DFT results

ordered BaZnSi₀.₅Ge₀.₅ (P6̄m2, No. 187) by PET-MAD-S 1.6 (machine-learned potential) -> E_form -0.55 eV per atom
AuPtZr₄ (P4/mmm, No. 123) by PBEsol -> DOS near EF (about ±0.4 eV) 0.666 states/eV per atom, Γ-point frequency of the computational cell's topmost phonon branch 231.9 1/cm
ordered LiSnBr₀.₅Cl₂.₅ (P1, No. 1) by r²SCAN+rVV10 (remark: doubtful) -> electron effective mass m* 0.91 m₀
CsLiSO₄ (lithium caesium sulphate) (F4̄3m, No. 216) by SevenNet-l3i5 (machine-learned potential) -> G_VRH 18.37 GPa, polycrystalline Young's modulus (Hill) 47.05 GPa, stiffness matrix element C11 54.22 GPa, stiffness matrix element C12 26.43 GPa, stiffness matrix element C44 22.16 GPa, νH 0.280
trigonal trimagnesium diantimonide by PBEsol on HSE06 bands + SOC -> isotropically averaged electron mobility μe at 300 K 365.9 cm2/V·s, basal-plane electron mobility at 300 K 356.4 cm2/V·s, electron mobility μe in the c direction at 300 K 384.8 cm2/V·s, one-third of the trace of the hole mobility tensor at 300 K 243.6 cm2/V·s, basal-plane hole mobility at 300 K 114.2 cm2/V·s, μh along c at 300 K 502.4 cm2/V·s; vs experiment: electron mobility 20 cm²/(V s) (298 K), electron mobility 19 cm²/(V s) (hexagonal, 300 K), hole mobility 82 cm²/(V s) (hexagonal, 300 K), hole mobility 11.25 cm²/(V s) (single crystal, 2.2e+17 carriers per cm³, in the basal plane, 295 K, Hall mobility, dc Hall effect and four-probe resistivity)
AlInN2 (P-4m2), +1% uniaxial strain along [100] by r²SCAN+D3(BJ) -> softest optical mode frequency at q = 0 (negative if unstable) 211.4 1/cm, average ε∞ 5.644, long-wavelength index of refraction (isotropic average) 2.376
NiSrBa₂O₄ (C2/c, No. 15) by HSE06 -> Γ-point frequency of the computational cell's topmost phonon branch 607.5 1/cm, maximum atom-resolved spin moment 1.512 Bohr magnetons, mixing enthalpy with respect to R3̄c Ba₃NiO₄ and R3̄c Sr₃NiO₄ 16.95 meV atom⁻¹
Hg₃Zn₂MgS₅Se (Cm, No. 8) by r2SCAN -> theoretical density 5.823 g/cc, avg. NN distance rNN 2.439 Å, lattice parameter along the a axis 17.93 Å, lattice constant b 4.033 Å, unit cell dimension c 8.071 Å, ∠(a, c) of the conventional cell 103.2 °